First-principles data

[DFT-r2SCAN] YMn3B2 (#191): G-modulus = 112 GPa, elastic modulus (E) = 260 GPa
[r2SCAN+rVV10] Cu2MgGeSe4 (I-4): formation energy per atom = -0.56 eV/atom
[DFT-HSE06] CsPbVSe4 (#14): calculated bandgap = 2.10 eV
[DFT-r2SCAN] YRhTiO5 (#55): density = 5.89 g/cc, E_compound − E_competing phases = 110 meV atom⁻¹, atomization energy per atom = 6.24 eV/atom
[r2SCAN+rVV10] MgGaAt5 (#12): calculated Eg^dir = 0.84 eV
[r2SCAN+U] CsNiO2 (#227): largest site-resolved magnetic moment = 1.77 μB, magnetisation μ0M = 0.00 T, energy of the lowest non-ferromagnetic order relative to the ferromagnetic state = -491 meV per magnetic atom
[r2SCAN+U+rVV10] PbMnO(BO3) (#62): mean atomic volume = 12.2 Å³/atom; vs experiment: volume = 12.16 Å³/atom (diffraction)
[PBEsol+DMFT at 600 K with a fixed double counting] Mg12Co3Ru5 (R3), double counting: fixed, bands: pbesol, kelvin: 600: DMFT magnetic-ion character of the band-edge states (lesser of the two edge values, 0 if there is no gap or a broad band defines it) = 0.00 %
[DFT-r2SCAN] Fe6GaB2 (#71): energy lowering from the most stable collinear to a spiral spin structure = 0.0 meV per magnetic atom, departure from collinearity between the closest mutually rotated neighbouring moments in the spiral = 0.00 degrees, spin-spiral rotation angle per unit length = 0 ° per nm
[DFT-r2SCAN] Ag3CdFe3F14 (R-3m): density = 4.68 g/cc, E_compound − E_competing phases = 42 meV atom⁻¹, atomization energy per atom = 3.87 eV/atom
[DFT-r2SCAN] magnesium iron hexahydride (Mg2FeH6) (#225), (111)-oriented surface, spin-unpolarized: surface energy σ = 0.64 J/m²
[DFT-r2SCAN] ScSiO2N (#33): density = 4.25 g/cc, E_compound − E_competing phases = 284 meV atom⁻¹, atomization energy per atom = 6.39 eV/atom
[G0W0@HSE06 with spin-orbit coupling] SrGe2 (P-3m1): signed inversion gap at the G0W0 level (negative when bands are inverted) = -1.57 eV, energy margin of the class assignment at the G0W0 level = 1.15 eV, lasting inversion energy from one-shot GW = -1.15 eV
[r2SCAN+rVV10] Be4AlC2N (P63mc): formation energy per atom = -0.57 eV/atom
[DFT-r2SCAN] TiVN2 (#13): density = 5.70 g/cc, E_compound − E_competing phases = 52 meV atom⁻¹, atomization energy per atom = 6.33 eV/atom, total DOS at the Fermi energy = 0.26 per eV per atom
[DFT-r2SCAN] Sc2NbO5 (#2): net spin moment = 0.00 Bohr magnetons per atom